Calculated properties

LiMnCrF6 (#15) by DFT-PBE → volume 15 A^3/atom
Cs2Zn3N2S (P21) by DFT-r2SCAN → volume 25 A^3/atom
BaCeO3 (#148) by DFT-PBE → volume 19 A^3/atom [experiment: BaCeO3 (Pnma): volume = 16.92 Å³/atom (diffraction)]
Cs2KAs (#123) by DFT-PBE → volume 86 A^3/atom
marcasite MnSb2, no spin by DFT-r2SCAN → volume 21 A^3/atom
Mo2O5 (C2/c) by r2SCAN+U → volume 12 A^3/atom
YCu3Ni4O12 (#204) by DFT-r2SCAN → volume 9 A^3/atom
Mg2Ni3Ga (#164), no spin by DFT-r2SCAN → volume 13 A^3/atom
Cu2Mn3O8 (#12) by DFT-r2SCAN → volume 10 A^3/atom [experiment: volume = 10.04 Å³/atom (diffraction)]
LaSb (#194), no spin by DFT-r2SCAN → volume 35 A^3/atom [experiment: LaSb (Fm-3m): volume = 34.35 Å³/atom (diffraction)]
InAlP2 (#115) by r2SCAN+rVV10 → volume 23 A^3/atom
NaMnF3 (#63) by r2SCAN+U → volume 12 A^3/atom [experiment: NaMnF3 (Pnma): volume = 12.76 Å³/atom (diffraction)]